Computed values

According to r²SCAN, Th2Pt3Si5 (thorium platinum silicide) (Ibam) has an atomic volume of 18 Å³ per atom.
At the r²SCAN level, YSc2Ir intermetallic (Pnma) shows an atomic volume of 23 Å³ per atom.
At the r²SCAN level, ordered K1.5Na0.5S (Ibam) shows a magnetic moment per atom of 0.0 μB/atom.
At the r2SCAN+D4 level, LuSBr (Pmmn) shows a reaction energy for loss of bromine as a solid of 2.35 eV per Br atom and a first-step mass loss due to Br release of 13.9 %.
At the r²SCAN level, EuRu2As2 (europium ruthenium arsenide) (I4/mmm) shows a magnetic moment per atom of 1.4 μB/atom. Experiment gives it a saturation moment per atom of 1.352 μB (polycrystal, 2 K, SQUID magnetometry in 10 kOe).
According to HSE06, BaLu2F8 (barium lutetium fluoride) (C2/m) has an atomic volume of 14 Å³ per atom.
According to r²SCAN, Lu2(O2)3 (P63/mmc) has a density of 4.04 g/cm³, an energy above the lowest-energy combination of other phases of 601 meV/atom and a crystal binding energy relative to isolated atoms of 5.03 eV atom⁻¹.
According to r²SCAN, AgIrF7 (silver iridium fluoride) (C2/m) has a density of 4.35 g/cm³, an energy above the lowest-energy combination of other phases of 54 meV/atom and a crystal binding energy relative to isolated atoms of 3.31 eV atom⁻¹.